First-principles data

With HSE06 hybrid DFT, we obtain for LaNi2Si in R-3m, rhombohedral a D(E) averaged from about 0.2 eV below to about 0.2 eV above EF of 0.459 states/eV per atom and an average Fermi velocity of 5.770 10⁵ m/s.
Calculations on Fe2Ni2Tl in R-3m, rhombohedral with SevenNet-0 (machine-learned potential) yield a volume of 13.9 Å3/atom.
Calculations on ordered MgZn0.25Cd0.75Al in P-43m, cubic with PET-OMAD-S (machine-learned potential) yield a formation enthalpy of 0.08 eV/atom.
With HISS, we obtain for NbWMo4 in P3m1 a D(E) averaged from about 0.2 eV below to about 0.2 eV above EF of 0.365 states/eV per atom.
With SOGGA, we obtain for CoNiZn2 in I4/mmm, tetragonal a volume of 11.3 Å3/atom.
With DFT (PBEsol), we obtain for Zn2BC2 in I4/mmm, tetragonal a formation enthalpy of 0.73 eV/atom.
Calculations on Sc2SiS in R-3m, rhombohedral with r²SCAN+SOC yield a volume of 19.2 Å3/atom.
Calculations on FeTaF6 in Fm-3m, cubic (uniaxially strained by -2% along [001]) with PBEsol+SOC yield a net magnetization of 0.38 μ_B/atom.
With PET-MAD-S 1.6+D3(BJ) (machine-learned potential), we obtain for strontium magnesium tetrafluoride (SrMgF4) in I4_1/a, tetragonal a volume of 14.0 Å3/atom. Experimentally, SrMgF4 (P21) has a volume of 13.31 Å³/atom (298 K, diffraction).
Calculations on WPt2Cu in P4/mmm, tetragonal ((100)-plane biaxial strain: +1.5%) with TM yield a calculated band gap of 0.00 eV.
With PET-OMAD-S (machine-learned potential), we obtain for Al4N3P in Cm a formation enthalpy of -0.99 eV/atom.
With DFT (PBEsol), we obtain for Mn2CoPt9 in P-3m1, trigonal (remark: not the ground state) a density of 18.50 g/cm3, an average nearest-neighbor distance ⟨dNN⟩ of 2.720 Å, a length of lattice vector a of 5.457 Å, a lattice parameter c of 6.697 Å and a mean bond length between the Co site and its 12 nearest neighbours of 2.724 Å.
With r2SCAN meta-GGA, we obtain for Mg3Ga2O6 in R3m (-0.8% biaxial strain in the (0001) plane) an E_strain of 1.432 meV/atom and a mean in-plane stress (negative in compression) of -2.638 GPa.
With DFT (PBEsol), we obtain for RaPdBr6 in R-3m, rhombohedral (remark: without LO-TO splitting) an ω_max(Γ) of 236 cm⁻¹.
Calculations on PbNi2Sn2O7 in I4/mmm, tetragonal with HSE06 hybrid DFT (remark: not the ground state) yield a maximum atom-resolved spin moment of 1.750 Bohr magnetons.
Calculations on NbCr2 in I4_1/amd, tetragonal with HSE12s (remark: doubtful: this method may have relaxed the cell to another structure than the given one) yield a D(E) averaged from about 0.4 eV below to about 0.4 eV above EF of 0.659 states/eV per atom and a maximum phonon frequency at Γ (simulation cell) of 408.5 cm⁻¹.
Calculations on TaPt2 in Cmcm, orthorhombic (uniaxially strained by +0.75% along [100]) with HSE06 hybrid DFT yield a volume of 16.1 Å3/atom. In experiments on unstrained TaPt2 (Cmcm), the volume is 15.90 Å³/atom (diffraction).
With SevenNet-l3i5 (machine-learned potential), we obtain for LaAgO3 in R-3c a min. optical phonon freq. at Γ (imag. as negative) of -68.44 cm⁻¹.
With N12-SX, we obtain for tricalcium tungstate (Ca3WO6) in C2/m, monoclinic (uniaxially strained by +1.5% along [100]) a calculated band gap of 4.78 eV. As measured, unstrained Ca3WO6 (P21/c) has a band gap of 3.6 eV (powder, diffuse reflectance).
With DFT (PBEsol), we obtain for Rb2HfBr4I2 in C2/m a mean bond length between the Hf site and its 6 nearest neighbours of 2.678 Å.
Calculations on LuNbSe4 in C2/c with r²SCAN+SOC yield a volume of 24.2 Å3/atom.
Calculations on In5AlP4Sb2 in P3m1, trigonal with r²SCAN+D3(BJ)-ATM+SOC yield a volume of 27.4 Å3/atom.
Calculations on TlHIBr in Ima2 with DFT (PBEsol) yield an electron effective mass m* of 0.26 m_0.
Calculations on Nb3Rh in P4/mmm, tetragonal with HSE06 hybrid DFT yield a D(E) averaged from about 0.2 eV below to about 0.2 eV above EF of 0.578 states/eV per atom and an average Fermi velocity of 5.377 10⁵ m/s.
Calculations on Sn2GePb5 in Cmm2, orthorhombic ((001)-plane biaxial strain: +2%) with HSE03 yield a calculated band gap of 0.00 eV.
Calculations on BaPtTe in P-6m2, hexagonal with r²SCAN+rVV10 (remark: doubtful: it includes the strain energy of another functional's geometry) yield a formation enthalpy of -1.30 eV/atom.
Calculations on V3Cu2 in I4/mmm, tetragonal with PBEsol+DMFT yield a max. long-lived d moment (PM state) of 0.252 Bohr magnetons, a largest instantaneous d-shell moment m_inst of 1.951 Bohr magnetons and a m*/m_band of 1.281.
With HSE06 hybrid DFT, we obtain for Cs2AgPBr6 in Fm-3m, cubic a calculated smallest direct gap of 2.284 eV.
With DFT-LDA, we obtain for Cr3N in P6322 (-3% biaxial strain in the (0001) plane) a D(E) averaged from about 0.2 eV below to about 0.2 eV above EF of 0.900 states/eV per atom, an E_strain of 29.61 meV/atom and a mean in-plane stress (negative in compression) of -16.69 GPa.
With MS-PBEl, we obtain for V3Se in Pm-3n, cubic (at the lattice parameters of Nb3Se) a D(E) averaged from about 0.2 eV below to about 0.2 eV above EF of 0.858 states/eV per atom.
Calculations on YTiInAl in P4mm with HSE06 hybrid DFT (remark: not the ground state; without LO-TO splitting) yield an ω_max(Γ) of 252 cm⁻¹.
Calculations on MoRu3Co2 in P-6m2, hexagonal with SevenNet-0 (machine-learned potential) yield a volume of 13.4 Å3/atom.